Simulation summary

tetragonal perovskite lead(II) titanate | PBEsol (remark: without LO-TO splitting) | highest phonon wavenumber at q = 0 (without LO–TO splitting) 679 cm^-1 [experimental value: highest zone-centre phonon 626.8 cm⁻¹ (tetragonal perovskite, ceramic, 300 K, unpolarised Raman)]